Formula; Space group; Case; Method; Result; lab value
beta-LiAsSe2; -; -; HSE06@PBE; calculated smallest direct gap 1.202 eV; band gap 1.11 eV (powder)
Ti8CN3; C222; +1% biaxial strain in the (001) plane; PBEsol; "a 5.901 Å; unit cell dimension b 8.884 Å; c 5.799 Å; mass per unit volume 4.774 g cm⁻³; avg. NN distance r_NN 2.054 Å; shortest C nearest-neighbour distance 2.069 Å"; -
Ti-Pt-Al compound TiPtAl2; Fm-3m, no. 225; +0.5% strain applied along the [110] axis; CHGNet 0.3.0 (machine-learned potential); average volume per atom 14.9 Å3/atom; -
Bi2TiMoO8 (bismuth titanium molybdenum oxide); C2, no. 5; -; PBE; "a 7.434 Å; unit cell dimension b 11.54 Å; c 5.265 Å; mass per unit volume 7.060 g cm⁻³; avg. NN distance r_NN 1.929 Å; angle between the a and c axes of the conventional cell 134.1 degrees"; -